Rb5AuI4 in I4/mmm
functional: r²SCAN
theoretical minimum direct energy gap: 3.352 eV

LuAlSi in Cmcm
functional: r²SCAN
mass density: 6.941 g cm⁻³
average nearest-neighbour interatomic distance: 2.691 angstrom
lattice parameter a: 3.941 angstrom
b: 9.997 angstrom
unit-cell parameter c: 5.587 angstrom
average distance from the Lu site to its 17 nearest neighbors: 3.288 angstrom
observed: a = 3.96, b = 10.049, c = 5.607 Å (295 K, powder X-ray diffraction, on the paper's own axes)

Lu₄Al₃N₇ (lutetium aluminum nitride) in No. 160
functional: HSE06
conduction-band effective mass: 0.32 m₀

HfNbC₂ (hafnium niobium carbide) in No. 166, +2% biaxial strain in the (11-20) plane
functional: r²SCAN
mean Fermi speed: 6.426 10⁵ m/s
free-carrier plasma energy averaged over all directions: 5.787 eV
⟨ρλ⟩ (orientational average): 10.35 10⁻¹⁶ Ω m²
energy difference ΔE with respect to the unstrained lattice: 17.32 meV atom⁻¹
average of the two in-plane principal stresses (tension taken as positive): 11.46 GPa

La₅Si (lanthanum silicide) in No. 65
functional: TM
theoretical band gap: 0.00 eV

ordered Sr₀.₅Ca₀.₅Y₂Ag₂Au in No. 44
functional: MS-B86bl
V/N: 24.9 Å³ per atom

ordered Mg₀.₅Cd₀.₂₅Zn₀.₂₅Se₀.₇₅S₀.₂₅ in No. 8
functional: r²SCAN
average distance d_avg from Se to the 4 nearest atoms: 2.561 angstrom
average distance d_avg from S to the 4 nearest atoms: 2.460 angstrom

NbVWSi6 in Fmm2
functional: r²SCAN
V/N: 13.6 Å³ per atom

InAl5As3Bi3 in P3m1, on the lattice of InAl5As3Sb3
functional: HSE06
theoretical minimum direct energy gap: 0.391 eV

AgZn3InS5 in P1, at 1 GPa
functional: DSH
theoretical band gap: 3.03 eV

Ti₂CCl₂ MXene
functional: HSE06+D3(BJ)
theoretical band gap: 0.00 eV

ordered SiSe₀.₅S₁.₅ in No. 164
functional: r2SCAN+D4
hole effective mass m_h* harmonically averaged over directions: 0.502 m₀
excess enthalpy over a mechanical mixture of P-3m1 SiS₂ and P-3m1 SiSe₂: 12.08 meV atom⁻¹

BiScSb₂S₆ in No. 160
functional: HSE06+D3(BJ)
E_f: -0.83 eV atom⁻¹

hexagonal Ni₃Sn, -1.2% uniaxial strain along [1-100]
functional: LDA
theoretical band gap: 0.00 eV
observed: unstrained Ni3Sn (P63/mmc): band gap = 0 eV (a metal, no gap)

RhPdO₂ delafossite, -1% uniaxial strain along [11-20]
functional: revTPSS
density of electronic states g(E) within roughly 0.2 eV on either side of the Fermi level: 0.150 states/eV per atom
mean Fermi speed: 5.826 10⁵ m/s

Co₂AlSi₂ (cobalt aluminum silicide) in No. 164, +1.5% biaxial strain in the (10-10) plane, other dimensions held
functional: HSE12s
theoretical band gap: 0.00 eV